Compound	Symmetry	System	Functional	Result	measured
ScYGaN3	P3m1	at the lattice parameters of ScInGaN3	PBEsol	effective mass of electrons 0.33 m0	-
Rb2PtC2	P-3m1	-	PBEsol	average volume per atom 26 Å3/atom	volume = 26.08 Å³/atom (diffraction)